DFT results

At the PBE level, HfZrC2 in P4/mmm shows a V/N of 13 Å³/atom.

At the PBEsol level, Ba₂ZnWO₆ (barium zinc tungstate) in #225 shows a V/N of 13 Å³/atom. In experiments on it, the volume is 13.37 Å³/atom (diffraction).

At the r2SCAN level, D022 titanium trialuminide shows a V/N of 16 Å³/atom.

According to PBE, Al₃As₄In in #215 has a V/N of 25 Å³/atom.